{"formula": "P", "sg": "P2/m, monoclinic", "case": "+0.5% [010] uniaxial strain", "observed": "unstrained P (orthorhombic black phosphorus (A17), Cmce): band gap = 0.35 eV", "xc": "r2SCAN", "remark": "doubtful: the gap is so narrow that the bands may be crossed or inverted", "calculated electronic band gap [eV]": 0.08}
{"formula": "Zn6TiO8", "sg": "Fm-3m", "case": "-0.75% uniaxial strain along [111]", "xc": "PET-OMat-S (machine-learned potential)", "volume [Å³ per atom]": 10.8}
{"formula": "CaYS₂", "sg": "P6₃/mmc, hexagonal", "xc": "PBEsol", "elastic constant C33 [GPa]": 142.0, "elastic constant C44 [GPa]": 52.81, "Poisson's ratio (Hill)": 0.247, "aggregate compressional wave velocity VP [km s⁻¹]": 6.119, "transverse sound velocity vt of the polycrystalline aggregate [km s⁻¹]": 3.544, "θD from elastic constants [K]": 422.6}
{"formula": "NaLiTe", "sg": "F4̄3m, cubic", "xc": "rSCAN", "calculated lowest direct bandgap [eV]": 2.978}
{"formula": "Pt₂ZnCu₅", "sg": "I4/mmm, tetragonal", "xc": "HSE12", "DOS near EF (about ±0.2 eV) [states/eV per atom]": 0.145}
{"formula": "CsK₃Zn₂Se₄", "sg": "Cm, monoclinic", "xc": "HSE06", "remark": "doubtful: it includes the strain energy of another functional's geometry", "formation energy per atom [eV per atom]": -1.16}
{"formula": "ringwoodite (Mg₂SiO₄)", "case": "+1.5% [111] uniaxial strain", "xc": "PBEsol+D3(BJ)", "strain energy [meV per atom]": 2.040, "axial stress under uniaxial loading (tensile positive) [GPa]": 4.659}
{"formula": "Ru₄Al₃Ge", "sg": "Pmmm, orthorhombic", "xc": "PET-OMat-S (machine-learned potential)", "volume [Å³ per atom]": 13.6}
{"formula": "In₄AlAsSb₄", "sg": "R3m, rhombohedral", "xc": "LAK", "remark": "doubtful: it includes the strain energy of another functional's geometry", "formation energy per atom [eV per atom]": -0.30}
{"formula": "SrTe", "sg": "P6₃/mmc, hexagonal", "case": "pressurized to 3 GPa", "xc": "HSE06", "remark": "without LO-TO splitting", "maximum zone-center phonon frequency (no LO-TO splitting) [1/cm]": 177}
{"formula": "BaTi2O5", "sg": "C2", "observed": "highest zone-centre phonon = 881.5 cm⁻¹ (confocal Raman)", "xc": "PBEsol", "remark": "without LO-TO splitting", "maximum zone-center phonon frequency (no LO-TO splitting) [1/cm]": 867}
{"formula": "kesterite-type Cu₂ZnSnS₄", "case": "+3% [001] uniaxial strain", "observed": "unstrained Cu2ZnSnS4 (I-4): volume = 20.02 Å³/atom (293 K, diffraction)", "xc": "HSE12s", "volume [Å³ per atom]": 20.5}